La3Rb3S3SeTe2 (Cm), constrained to the K3La3S3Te2Se lattice by DFT (r2SCAN) -> static permittivity 11.4
Br4ClILa2 (Amm2), under an applied pressure of 4 GPa by DFT (r2SCAN) -> static permittivity 9.3
BiCaO3 (R3) by DFT (r2SCAN) -> static permittivity 18.1
Ag3HfNaS4 (P-43m), shear strain of +1.12% between the [001] and [110] directions by DFT (r2SCAN) -> static permittivity 6.8
O12SeTe3 (P2) by DFT (PBEsol) (remark: doubtful) -> static permittivity 10.9
Na2PdSe2 (Cmc2_1) by DFT (r2SCAN) -> static permittivity 12.5
CdMg2O4Zn (I-42m), +0.8% isotropic strain within the (001) plane by DFT (r2SCAN) -> static permittivity 7.4
H6NaRuY (F-43m), -0.8% isotropic strain within the (111) plane by DFT (PBEsol) -> static permittivity 12.0
MoNb2O8 (P1), +0.8% isotropic strain within the (001) plane by DFT (r2SCAN) -> static permittivity 20.7
InNaS2 (P3m1) by DFT (PBEsol) -> static permittivity 12.1
AuVO3 (Cm) by DFT (r2SCAN) -> static permittivity 8.9
Rb2LaYO4 (P2/m) by DFT (PBEsol) -> static permittivity 18.3
ClHORb2 (P2_1/m) by DFT (r2SCAN) -> static permittivity 6.0
LiS2Y (I4_1/amd) by DFT (PBEsol) -> static permittivity 20.3
Cl4CuGa (I-4), -1% isotropic strain within the (001) plane by DFT (r2SCAN) -> static permittivity 4.8
AgCd4Ga2NaSe8 (Pm) by DFT (PBEsol) (remark: doubtful) -> static permittivity 10.6
ordered Mg0.5Cd0.5O (R3m), under an applied pressure of 8 GPa by DFT (PBEsol) (remark: doubtful) -> static permittivity 8.0
FrInO2 (I-42d) by DFT (r2SCAN) -> static permittivity 12.6
KRbAsOF5 (Imm2) by DFT (PBEsol) -> static permittivity 6.4
ordered MgSe0.5Te0.5 (I-42d), +1.2% isotropic strain within the (001) plane by DFT (PBEsol) -> static permittivity 7.8
YNbO4 (P2/c), at 2.5 GPa by DFT (r2SCAN) -> static permittivity 16.2
CdCsMgP2Rb (Pmm2) by DFT (PBEsol) (remark: doubtful) -> static permittivity 13.1
beta-NaFeO2-type magnesium silicon nitride, +1.5% isotropic strain within the (100) plane by DFT (PBEsol) -> static permittivity 9.2 [experiment: unstrained MgSiN2 (Pna21): static permittivity = 9.5 (powder)]
Al2GaIn5O12 (P1) by DFT (PBEsol) -> static permittivity 12.2
CuAl3As2Se2 (P-4m2) by DFT (PBEsol) (remark: doubtful) -> static permittivity 11.1
Ca2GeSe3 (P-3m1) by DFT (PBEsol) -> static permittivity 34.3
SrCa2PbTe4 (P2/m) by DFT (PBEsol) -> static permittivity 19.0
BeSe2Zn (I-42d), shear strain of +1.5% between the [110] and [001] directions by DFT (r2SCAN) -> static permittivity 8.7
BaMgSe2 (P6_3/mmc) by DFT (PBEsol) -> static permittivity 15.0
gahnite (zinc aluminate), uniaxially strained by -2.25% along [111] by DFT (PBEsol) -> static permittivity 8.8 [experiment: unstrained ZnAl2O4 (Fd-3m): static permittivity = 8.6 (microwave dielectric measurement)]
Mg2CdZn2Se5 (R3m) by DFT (r2SCAN) -> static permittivity 8.5
Bi2SiO5 (Cmc21), -3% uniaxial strain along [100] by DFT (r2SCAN) -> static permittivity 35.6 [experiment: unstrained Bi2SiO5 (orthorhombic, Cmc21): static permittivity = 30]